optB86b-vdW predicts that a two-dimensional (2D) nanosheet of CaS2C2O6F6 [R-3] (2 layers) has a calculated minimum direct energy gap of 6.681 eV.
HISS gives a (010)-oriented surface of ordered CdS0.75Se0.25 [Pmn21] (14.4 Å film) a calculated minimum direct energy gap of 2.541 eV.
HSE12 gives a two-dimensional (2D) nanosheet of MgTe [R-3m] (4 layers) a calculated minimum direct energy gap of 3.504 eV. When bulk MgTe (F-43m) is measured, the band gap is 3.5 eV (quoted in the Experimental column of Table 1).
GW (G0W0@r2SCAN) gives HgTeCl [P-1] a calculated minimum direct energy gap of 1.763 eV.